MgPr4Ni (F-43m): calculated and measured properties

Lattice constant a. In the lab it is 14.037 Å (X-ray diffraction). Calculations give 14.14 Å with GGA-PBE.